First-principles data

formula & space group & method & formation energy per atom [eV/atom] & measured \\
\hline
Tl4HgBr6 & Im-3m & r2SCAN+rVV10 & -0.77 & - \\
3R-molybdenum(IV) selenide & R3m, No. 160 & r2SCAN+D4 & -0.76 & MoSe2 (P63/mmc): formation enthalpy -234.2 kJ/mol (powder, 298.15 K, fluorine-combustion calorimetry) \\
TiBF & Cmcm & r2SCAN+rVV10 & -1.93 & - \\
LaZn$_2$Sn$_2$ & I4/mmm, No. 139 & r²SCAN & -0.43 & - \\
CsK$_2$Au$_3$Sb$_2$ & R$\bar{3}$m, No. 166 & r2SCAN+rVV10 & -0.54 & - \\
LuSn$_2$ & Cmcm, No. 63 & r2SCAN+rVV10 & -0.56 & - \\
36H-carborundum & P3m1, No. 156 & r2SCAN+rVV10 & -0.32 & SiC (F-43m): formation enthalpy -73.1 kJ/mol (give or take 0.033, at 298 K) \\
RbKPdTe$_2$ & Imm2, No. 44 & r2SCAN+rVV10 & -0.89 & - \\
magnesium gallium sulfide (MgGa$_2$S$_4$) & P$\bar{3}$m1, No. 164 & optB86b-vdW & -0.96 & - \\
delafossite AgLuO$_2$ & - & r2SCAN+rVV10 & -2.50 & - \\
LaInSb$_2$ & P4/nmm, No. 129 & r²SCAN & -0.70 & - \\
AgAlP$_2$S$_6$ & C2, No. 5 & rev-vdW-DF2 & -0.47 & - \\
lithium zinc vanadate & Cmcm & r²SCAN & -2.30 & - \\
Sb$_3$O$_5$F$_3$ & P1, No. 1 & r2SCAN+D4 & -1.77 & - \\
HfGeSe & P4/nmm, No. 129 & r²SCAN & -1.04 & - \\
K$_2$AuBi & Cmcm, No. 63 & r2SCAN+rVV10 & -0.49 & - \\